DFT results

Calculations on Zn-Ti co-doped wurtzite AlN with 8.33% Zn and 8.33% Ti on the cation sites ((0001) film at -1% biaxial strain, one quasi-random Al40Zn4Ti4N48 cell) with LDA (remark: not checked against measurements) yield an a lattice parameter of 3.088 Å and a c of 4.989 Å.
Calculations on Hf-doped wurtzite AlN with Hf on 12.5% of cation sites and charge-compensating vacancies on 4.17% of cation sites (stress-free, one quasi-random Al40Hf6N48 cell) with LDA (remark: not checked against measurements) yield an a lattice parameter of 3.165 Å and a c of 4.910 Å.
With LDA, we obtain for anatase TiO2 with 1 Sc for Ti and 1 Ta for Ti in 8 formula units (lowest arrangement found, stress-free, space group P-42m, the ideal anatase cell's axes a ≤ b) (remark: not checked against measurements) a unit cell parameter a of 3.778 Å, a b of 3.778 Å, a lattice constant c of 9.645 Å and a V/Z of 34.41 Å3.
Calculations on Al2IrLi [Fm-3m, no. 225] with r²SCAN yield a unit-cell parameter a of 6.003 Å. When it is measured, a = 6.006 Å (diffraction).
Calculations on a (110)-oriented rock-salt SrO/BaO superlattice (2 and 2 cation planes in turn, stress-free, space group Pmmn, pseudocubic axes a ≤ b) with PBEsol (remark: not checked against measurements) yield a unit cell parameter a of 5.311 Å, a b of 5.311 Å, a lattice constant c of 5.316 Å, a V/Z of 37.48 Å3 and a largest cell-angle deviation Δθ_max from 90° of 0.7 °.
Calculations on wurtzite AlN with Zn on 8.33% of the cation sites and Zr on 8.33% of the cation sites ((0001) film at +2% biaxial strain, one quasi-random Al40Zn4Zr4N48 cell) with LDA (remark: not checked against measurements) yield an a lattice parameter of 3.209 Å and a c of 4.890 Å.
With LDA, we obtain for wurtzite AlN in which Si replaces 2.08% of the cations and C replaces 2.08% of the anions (stress-free, one quasi-random Al47SiCN47 cell) (remark: not checked against measurements) an a lattice parameter of 3.088 Å and a c of 4.945 Å.
With r²SCAN, we obtain for Rh2P [Fm-3m] a unit-cell parameter a of 5.5073 Å. In the lab, it shows a = 5.498 Å (C1, powder, X-ray diffraction).
With HSE06, we obtain for polar orthorhombic (Pca21) ZrO2 with Cd on 6.25% of the cation sites and compensating vacancies on 3.12% of the O sites (stress-free, one quasi-random Zr30Cd2O62 cell) (remark: not checked against measurements) an a lattice parameter of 5.269 Å, a lattice parameter b of 5.057 Å and a c of 5.121 Å.
With r²SCAN+rVV10, we obtain for rocksalt-structured ZnO with substitutional Ca at a cation fraction of 25% (stress-free, one quasi-random Zn36Ca12O48 cell) (remark: not checked against measurements) an a lattice parameter of 4.391 Å.
With r²SCAN, we obtain for sudburyite (PdSb) a unit-cell parameter a of 4.109 Å and a lattice constant c of 5.643 Å. As measured, it has a = 4.079, c = 5.587 Å (sudburyite).
With r²SCAN+rVV10, we obtain for perovskite CaTiO3 with 6 Ti replaced by Sn in a supercell of 8 formula units (one quasi-random cell, stress-free, space group P21, pseudocubic axes a ≤ b ≤ c) (remark: not checked against measurements) a unit cell parameter a of 3.912 Å, a b of 3.914 Å, a lattice constant c of 3.916 Å, a V/Z of 59.92 Å3, an average bond angle at anions shared by neighboring octahedra of 147.9 ° and a largest cell-angle deviation Δθ_max from 90° of 1.6 °.